Zr2P2O (C2/m) (-1% isotropic strain within the (100) plane) was studied in HISS+SOC, where its calculated electronic band gap equals 0.00 eV. Within evGW0@r2SCAN, Li2CaI4 (C2/m) is found to have a calculated electronic band gap of 6.66 eV. Zr2N2S (P-3m1) (-1.6% uniaxial strain along [0001]) was studied in HSE06, where its calculated electronic band gap equals 1.49 eV. In experiments on Zr2N2S (P63/mmc), the optical gap is 2.9 eV (film, nanostructure, 99 nm, ellipsometry). Within GLLB-SC, ordered In0.25Al0.75P (Amm2) is found to have a calculated electronic band gap of 2.49 eV.